DFT (PBEsol) gives CaSn (Cmcm) (remark: without LO-TO splitting) a highest optical phonon frequency at Γ of 183 cm⁻¹.
PBEsol on HSE06 bands with spin–orbit coupling gives WZ indium phosphide (remark: doubtful) a mean mobility of electrons over crystal directions at 300 K of 3243 cm2/V·s, a basal-plane electron mobility at 300 K of 3079 cm2/V·s, a μ_e along c at 300 K of 3571 cm2/V·s and a μ_h (⊥ c, 300 K) of 156.6 cm2/V·s. Experiment gives InP (F-43m) an electron mobility of 5400 cm²/(V s) (300 K, handbook's upper value for pure samples) and a hole mobility of 150 cm²/(V s) (295 K). Experiment gives InP (cubic, -43m, F-43m) an electron mobility of 4600 cm²/(V s) (300 K, undoped). Experiment gives InP (phase not stated) an electron mobility of 4600 cm²/(V s) (single crystal, 298 K, typical bulk value).